{"formula": "orthorhombic Ca3SiO", "sg": "Imma", "case": "ε_[100] = +2%, uniaxial", "xc": "GW (G0W0@r2SCAN)", "computed energy gap [eV]": 0.89, "measured": "unstrained Ca3SiO (Imma): band gap = 0.87 eV (powder, diffuse reflectance)"}